Ca2MgO3 (Immm) by DFT-r2SCAN -> lattice parameter a 3.237 Å, b-axis lattice constant 4.675 Å, cell parameter along the c axis 9.793 Å, ρ_calc 3.417 g/cm3, mean NN distance 2.243 Å, shortest O–neighbor distance in the first coordination shell 2.195 Å
Cs3H2F (Immm), +0.75% biaxial strain in the (001) plane by DFT-r2SCAN -> lattice parameter a 4.421 Å, b-axis lattice constant 6.272 Å, cell parameter along the c axis 13.19 Å, ρ_calc 3.811 g/cm3, mean NN distance 3.079 Å, shortest Cs–neighbor distance in the first coordination shell 3.029 Å
LaInF6 (Fm-3m) by DFT-r2SCAN -> lattice parameter a 8.814 Å, ρ_calc 3.568 g/cm3, mean NN distance 2.108 Å, shortest F–neighbor distance in the first coordination shell 2.076 Å, first-shell F bond distance (max.) 2.331 Å
In5AlAs6 (P3m1) by DFT-r2SCAN -> lattice parameter a 4.257 Å, cell parameter along the c axis 21.03 Å, ρ_calc 5.286 g/cm3, mean NN distance 2.593 Å
Ga7N2P2As3 (R3m) by DFT-r2SCAN -> lattice parameter a 3.751 Å, cell parameter along the c axis 64.35 Å, ρ_calc 5.101 g/cm3, mean NN distance 2.213 Å, shortest Ga–neighbor distance in the first coordination shell 1.943 Å, first-shell Ga bond distance (max.) 2.438 Å
Zr4PtGa (I422) by DFT-r2SCAN -> lattice parameter a 6.710 Å, cell parameter along the c axis 5.403 Å, ρ_calc 8.597 g/cm3, mean NN distance 2.813 Å
ZnSiN2 (zinc silicon nitride) (P3m1) by DFT-r2SCAN -> lattice parameter a 3.044 Å, cell parameter along the c axis 5.221 Å, ρ_calc 4.814 g/cm3, mean NN distance 1.776 Å, shortest Si–neighbor distance in the first coordination shell 1.644 Å, first-shell Si bond distance (max.) 1.644 Å
Cd4SSe3 (Pmn21), at 1.5 GPa by DFT-HSE06 -> lattice parameter a 8.526 Å, b-axis lattice constant 7.384 Å, cell parameter along the c axis 6.948 Å, ρ_calc 5.456 g/cm3, mean NN distance 2.569 Å, shortest Cd–neighbor distance in the first coordination shell 2.531 Å
CdI2-type hafnium(IV) sulfide by r²SCAN+D3(BJ) -> lattice parameter a 3.620 Å, cell parameter along the c axis 5.864 Å, ρ_calc 6.054 g/cm3, mean NN distance 2.534 Å, average distance from S to its 3 nearest neighbors 2.534 Å; vs measured: a = 3.635, c = 5.837 Å (octahedral coordination), density = 6.03 g/cm³ (hexagonal, theoretical density)
Fe3GaSi2 (P4/mmm) by DFT-r2SCAN -> lattice parameter a 2.753 Å, cell parameter along the c axis 8.403 Å, ρ_calc 7.652 g/cm3, mean NN distance 2.367 Å, average distance from Ga to its 14 nearest neighbors 2.605 Å
B2PAs (P-4m2), at 4 gigapascals by DFT-r2SCAN -> lattice parameter a 3.266 Å, cell parameter along the c axis 4.624 Å, ρ_calc 4.294 g/cm3, mean NN distance 1.984 Å, shortest As–neighbor distance in the first coordination shell 2.036 Å, first-shell As bond distance (max.) 2.036 Å
WCo2Ni (I4/mmm) by DFT-r2SCAN -> lattice parameter a 3.613 Å, cell parameter along the c axis 6.992 Å, ρ_calc 13.11 g/cm3, mean NN distance 2.514 Å
Nb5Ni (Cmmm), biaxially strained by -1% in the (001) plane by DFT-r2SCAN -> lattice parameter a 4.526 Å, b-axis lattice constant 13.18 Å, cell parameter along the c axis 3.338 Å, ρ_calc 8.725 g/cm3, mean NN distance 2.714 Å, shortest Ni–neighbor distance in the first coordination shell 2.712 Å
TaNbCN (Pmn2_1) by DFT-r2SCAN -> lattice parameter a 3.023 Å, b-axis lattice constant 5.488 Å, cell parameter along the c axis 5.239 Å, ρ_calc 11.46 g/cm3, mean NN distance 2.197 Å
rock-salt BaSe (Fm-3m) by DFT-PBEsol -> lattice parameter a 6.567 Å, ρ_calc 5.073 g/cm3, mean NN distance 3.284 Å; vs measured: a = 6.59 Å (powder, X-ray diffraction), density = 5.02 g/cm³ (B1)
WO2Cl2 (tungstyl chloride) (Pmc2_1) by r²SCAN+rVV10 -> lattice parameter a 7.979 Å, b-axis lattice constant 3.865 Å, cell parameter along the c axis 7.625 Å, ρ_calc 4.050 g/cm3, mean NN distance 1.973 Å; vs measured: WO2Cl2 (phase not stated): density = 4.67 g/cm³
ZrSSe (P3m1) by r²SCAN+D3(BJ) -> lattice parameter a 3.727 Å, cell parameter along the c axis 6.010 Å, ρ_calc 4.645 g/cm3, mean NN distance 2.604 Å, shortest S–neighbor distance in the first coordination shell 2.560 Å, first-shell S bond distance (max.) 2.560 Å
RbKO (F-43m) by DFT-HSE06 -> lattice parameter a 6.605 Å, ρ_calc 3.241 g/cm3, mean NN distance 2.860 Å
LiH (lithium hydride) (R3m), biaxially strained by -3% in the (0001) plane by DFT-r2SCAN -> lattice parameter a 2.704 Å, cell parameter along the c axis 14.54 Å, ρ_calc 0.860 g/cm3, mean NN distance 1.957 Å, shortest Li–neighbor distance in the first coordination shell 1.948 Å, first-shell Li bond distance (max.) 2.025 Å; vs measured: unstrained LiH (Fm-3m): density = 0.772 g/cm³
2H-CrS2 (P63/mmc) by HSE06+D3 -> lattice parameter a 2.978 Å, cell parameter along the c axis 12.52 Å, ρ_calc 4.009 g/cm3, mean NN distance 2.247 Å, shortest S–neighbor distance in the first coordination shell 2.247 Å, first-shell S bond distance (max.) 2.247 Å
TiHfSSe3 (P3m1) by r²SCAN+rVV10 -> lattice parameter a 3.624 Å, cell parameter along the c axis 12.13 Å, ρ_calc 5.960 g/cm3, mean NN distance 2.569 Å, shortest Se–neighbor distance in the first coordination shell 2.568 Å, first-shell Se bond distance (max.) 2.654 Å
cubic Hf3N4 (I-43d) by DFT-r2SCAN -> lattice parameter a 6.708 Å, ρ_calc 13.02 g/cm3, mean NN distance 2.194 Å, average distance from Hf to its 8 nearest neighbors 2.328 Å; vs measured: a = 6.701 Å (powder X-ray diffraction), density = 13.06 g/cm³ (cubic (c-Hf3N4))
hcp elemental ruthenium, [0001] axis strained uniaxially by -1.5% by DFT-r2SCAN -> lattice parameter a 2.712 Å, cell parameter along the c axis 4.205 Å, ρ_calc 12.53 g/cm3, mean NN distance 2.621 Å, shortest Ru–neighbor distance in the first coordination shell 2.621 Å, first-shell Ru bond distance (max.) 2.712 Å; vs measured: unstrained Ru (P63/mmc): a = 2.704, c = 4.278 Å (powder, X-ray diffraction), density = 12.44 g/cm³
Zr3GeO8 (I-42m) by DFT-r2SCAN -> lattice parameter a 5.015 Å, cell parameter along the c axis 10.49 Å, ρ_calc 5.968 g/cm3, mean NN distance 1.944 Å, average distance from Zr to its 4 nearest neighbors 2.090 Å; vs measured: a = 5.005, c = 10.452 Å (diffraction)